When lead tin chloride (PbSnCl4) (space group R-3m) (under biaxial strain of -2.4% in the (11-20) plane) is calculated with MACE-MPA-0 (machine-learned potential), the V/N is 28.3 Å3/atom.
We ran MACE-MPA-0 (machine-learned potential) on tantalum tungsten nitride (Ta5W5N12) (space group P321) and found that its C44 is 100.4 GPa, its Poisson's ratio νH in the Hill approximation is 0.326, its isotropic aggregate VP is 5.259 km s⁻¹, its aggregate shear-wave velocity VS is 2.675 km s⁻¹ and its elastic Debye temperature θD is 404.0 K.
We ran rVV10 on Ca2SnGeF8 (space group P4mm) (on the lattice of Sr2SnGeF8) and found that its reciprocal of the direction-averaged inverse hole effective mass is 4.823 m_e.
We ran PET-OMat-S+D3(BJ) (machine-learned potential) on cadmium manganese zinc sulfide (CdMnZnS3) (space group Imm2) and found that its V/N is 21.8 Å3/atom.
When beta-WB (space group Cmcm) is calculated with optB86b-vdW (remark: doubtful: it includes the strain energy of another functional's geometry), the heat of formation is -0.35 eV atom⁻¹. Experiment gives WB (α, tetragonal Bg α-MoB-type, I41/amd) a formation enthalpy of -63 kJ/mol, or -0.326 eV/atom (298 K).
When HfMoO5 (space group Pm) is calculated with HSE06@PBE, the computed min. direct gap is 2.446 eV.
When In4TeSeS2 (space group P3m1) is calculated with PBE+D3(BJ) (remark: doubtful: the gap is so narrow that the bands may be inverted), the reciprocal of the direction-averaged inverse hole effective mass is 0.246 m_e.
We ran GGA-PBEsol on PdNi3Ge4 (space group Pm) (-1% uniaxial strain along [100]) and found that its lattice parameter a is 5.371 Å, its lattice constant b is 3.492 Å, its c lattice constant is 5.884 Å, its density ρ is 8.622 g/cm3, its mean NN distance is 2.361 Å and its shortest Ge–X distance (X in the first shell) is 2.297 Å.
We ran GGA-PBEsol on Sn4SSe2Te (space group Pmm2) (under biaxial strain of -2% in the (001) plane) and found that its lattice parameter a is 4.125 Å, its lattice constant b is 5.888 Å, its c lattice constant is 8.617 Å, its density ρ is 6.287 g/cm3, its mean NN distance is 2.873 Å and its shortest Sn–X distance (X in the first shell) is 2.774 Å.
When spinel magnesium gallate (under 1.5 GPa pressure) is calculated with PET-MAD-S 1.6 (machine-learned potential), the V/N is 10.3 Å3/atom.
When the Zn-Cu compound ZnCu2 (space group I4/mmm) is calculated with PET-OMat-S (machine-learned potential), the heat of formation is -0.06 eV atom⁻¹.
We ran GGA-PBE on a 2D form of tungsten titanium molybdenum sulfide (WTiMoS6) (in-plane uniaxial ε = +1%, ⊥ shortest lattice translation, other dimensions kept constant) and found that its mean NN distance is 2.410 Å, its vertical distance between the top and bottom atoms is 3.186 Å, its shortest S–X distance (X in the first shell) is 2.392 Å and its distance from S to its farthest first-shell neighbor is 2.519 Å.
We ran rigid-ion Morse (force field) on MgCo2O3 (space group Imm2) (remark: not the ground state) and found that its V/N is 12.0 Å3/atom.
When lithium manganese(III) oxide (space group Pmmn) (under biaxial strain of +1.5% in the (010) plane) is calculated with GGA-PBEsol, the V/N is 9.1 Å3/atom. When unstrained LiMnO2 (Pmmn) is measured, the volume is 9.23 Å³/atom (diffraction).
When AgNbS3 (space group R3c) (+2.4% uniaxial strain along [1-100]) is calculated with GGA-PBEsol, the mean ε_trans is -0.997 %.
When TaNbCN (space group P-6) (+1.5% biaxial strain in the (11-20) plane, other dimensions held) is calculated with r²SCAN, the computed electronic band gap is 0.00 eV.
When In4SeS3 (space group Pm) is calculated with HSE06@PBE, the computed electronic band gap is 1.34 eV.
We ran LDA on SnSi3O8 (space group Cmmm) (-2.4% strain applied along the [001] axis) and found that its distance from Sn to its farthest first-shell neighbor is 2.012 Å and its mean ε_trans is 0.762 %.
We ran LDA on Ba2TiNbO6 (space group P4/mmm) and found that its D(E) averaged from about 0.2 eV below to about 0.2 eV above EF is 0.208 states/eV per atom.
We ran optB88-vdW on CaPb5SnGeO2 (space group Amm2) and found that its heat of formation is -0.67 eV atom⁻¹.
When titanium niobium nitride (Ti5Nb2N7) (space group C2/m) (38% unlike-species pairs, C2/m ordering) is calculated with LDA, the heat of formation is -2.20 eV atom⁻¹.
When indium gallium nitride (InGaN2) (space group Cm) (-1.5% strain applied along the [001] axis) is calculated with GFN1-xTB (tight binding), the V/N is 14.8 Å3/atom.
We ran rev-vdW-DF2 on Ge2Ga2Te5 (space group P-3m1) (under biaxial strain of +1.6% in the (0001) plane) and found that its lattice parameter a is 4.197 Å, its c lattice constant is 16.18 Å, its density ρ is 6.207 g/cm3, its mean NN distance is 2.862 Å, its shortest Ge–X distance (X in the first shell) is 2.920 Å and its distance from Ge to its farthest first-shell neighbor is 2.987 Å.
We ran GGA-PBE on niobium molybdenum nitride (Nb3MoN4) (space group Pm-3m) and found that its bulk elastic modulus is 314 GPa.